According to DFT (PBEsol), As2 Br1 Cl1 Ga4 (Pm) has a mean separation ⟨d⟩ between chlorine and its 3 closest neighbors of 2.554 Å and a mean separation ⟨d⟩ between bromine and its 3 closest neighbors of 2.654 Å.

At the DFT (PBEsol) level, the (100) surface of orthorhombic TiNiSi (Pnma) (6.1 Å film) shows an average nearest-neighbour interatomic distance of 2.331 Å, a slab thickness between the outermost nuclei of 5.708 Å and a minimum interatomic distance of 2.210 Å.

At the DFT (PBE) level, the (311) surface of Ru (Fm-3m) (9.2 Å film) shows an average nearest-neighbour interatomic distance of 2.595 Å, a slab thickness between the outermost nuclei of 7.743 Å and a minimum interatomic distance of 2.560 Å.

At the DFT (PBE) level, ordered Al<sub>0.5</sub>Ga<sub>0.5</sub>As (P4/mmm) shows a bulk modulus B of 77 GPa.

According to DFT (LDA), an atomically thin sheet of Bi1 Sb1 Sn1 Te4 (R3m) (2 layers thick) has an E<sub>vac</sub> − E<sub>CBM</sub> of 4.53 eV.

According to DFT (PBEsol), C substituting for N (site 1 of 4) in Sc5InN6 (Cmmm) (1 in 12) (remark: doubtful) has a total magnetic moment per cell of 0.197 μ_B and a largest atomic spin magnetic moment of 0.085 μ_B.

According to HSE06@PBE, Ba1 Cl1 Na1 O6 Sr1 (F-43m) has a calculated electronic band gap of 2.97 eV.

At the DFT (PBE) level, a (100) slab of Ge1 Mo1 Si1 (Pmn2<sub>1</sub>) (t<sub>film</sub> = 6.8 Å) shows a density of states within about 0.2 eV of the Fermi energy of 0.383 states/eV per atom.

At the HSE06@PBE level, a (100) slab of As1 K1 Mg1 (P4/nmm) (t<sub>film</sub> = 6.9 Å) shows a calculated electronic band gap of 1.12 eV.

According to PBE+rVV10L, Al1 Hf4 N3 (P6<sub>3</sub>/mmc) has a density of states within about 0.4 eV of the Fermi energy of 0.244 states/eV per atom.

At the PET-MAD-S 1.6+D3(BJ) (machine-learned potential) level, rock-salt NaBr shows an atomic volume of 25.5 Å³/atom. Measurements on it find a volume of 26.65 Å³/atom (305 K, diffraction).

According to DFT (PBE), a (110) slab of B2 CoFe (t<sub>film</sub> = 6.0 Å) has a surface energy γ of 2.32 J/m2.

According to GLLB-SC, Cd1 F2 H6 Mg3 (Amm2) has an electron effective mass of 0.63 m0.

According to PET-OMat-S (machine-learned potential), zircon-type ErVO<sub>4</sub> has an atomic volume of 13.5 Å³/atom. In the lab, ErVO4 (I41/amd) shows a volume of 13.17 Å³/atom (diffraction).

At the MACE-MPA-0 (machine-learned potential) level, a (11-20) slab of K4 P2 Zn1 (R-3m) (t<sub>film</sub> = 14.2 Å) shows a surface energy γ of 0.30 J/m2.

At the DFT (r2SCAN) level, a film with its surfaces parallel to the (100) planes of Ga3 Ti1 (roughly 8 angstroms thick) shows a density of states within about 0.2 eV of the Fermi energy of 0.645 states/eV per atom.

At the DFT (PBEsol) level, ordered Sn<sub>0.25</sub>Si<sub>0.75</sub>C (P-43m) shows an electron effective mass of 0.60 m0.

At the HSEsol level, ordered WS<sub>1.5</sub>Se<sub>0.5</sub> (Pmc2<sub>1</sub>) shows a calculated electronic band gap of 1.34 eV.

At the SevenNet-l3i5 (machine-learned potential) level, a substitutional S impurity at the N site (SN) in Ge3 N4 (I-43d) (1-in-16 replacement) shows an energy of substitution of 1.73 eV.

According to MACE-MPA-0+D3(BJ) (machine-learned potential), Sb2 Te3 (Pnma) has a min. optical phonon freq. at Γ (imag. as negative) of 10.79 1/cm.

According to revTPSS, an atomically thin sheet of Se1 Sn1 has an E<sub>vac</sub> − E<sub>CBM</sub> of 3.34 eV.

According to PET-OMat-S (machine-learned potential), a (110) slab of Co1 Fe1 Ni2 (Pmmm) (t<sub>film</sub> = 4.0 Å) has a surface energy γ of 2.05 J/m2.

At the DFT (PBEsol) level, a neutral Al antisite on the Sc site (AlSc) in C15 ScAl<sub>2</sub> (Fd-3m) (supercell size: 24 atoms) shows a density of states within about 0.4 eV of the Fermi energy of 0.517 states/eV per atom.

According to DFT (PBEsol), a substitutional Cd impurity at the In site (CdIn) in ordered Al<sub>0.25</sub>In<sub>0.75</sub>As (P-43m) (1-in-12 replacement) has a length of lattice vector a of 5.978 Å, a mean dopant–neighbour distance over the 4 closest atoms of 2.610 Å and a relative change in volume per atom of -0.208 %.

At the DFT (PBE) level, a (10-10) slab of Fe1 Pd1 (R-3m) (t<sub>film</sub> = 4.7 Å) shows an average nearest-neighbour interatomic distance of 2.493 Å, a slab thickness between the outermost nuclei of 3.555 Å and a minimum interatomic distance of 2.377 Å.

At the DFT (PBE) level, a (001) slab of Hf1 Se2 (P2<sub>1</sub>/c) (t<sub>film</sub> = 16.2 Å) shows an E<sub>vac</sub> − E<sub>CBM</sub> of 4.43 eV.

At the PET-OMat-S (machine-learned potential) level, Mg substituting for Ti in TiTa2NbC4 (R3m) (1 in 4) shows an energy of substitution of 3.03 eV.

At the PET-OMat-S (machine-learned potential) level, a (001) slab of B20 CoSi (t<sub>film</sub> = 8.9 Å) shows a surface energy γ of 1.90 J/m2.

According to DFT (r2SCAN), Hg1 Mg3 S2 Se2 (P3m1) has an E<sub>form</sub> of -1.20 eV atom⁻¹.

At the r²SCAN+rVV10 level, Sn substituting for Ga in AlGa3P4 (P-43m) (1 in 12) shows an energy of substitution of 2.08 eV.

According to hybrid DFT (HSE06), a (001) slab of ordered Hf<sub>0.5</sub>Zr<sub>0.5</sub>O<sub>2</sub> (P2<sub>1</sub>) (t<sub>film</sub> = 10.5 Å) has a calculated electronic band gap of 3.32 eV.

At the AM05 level, Al3 As1 In1 P1 Sb2 (Cm) shows an electron effective mass of 0.27 m0.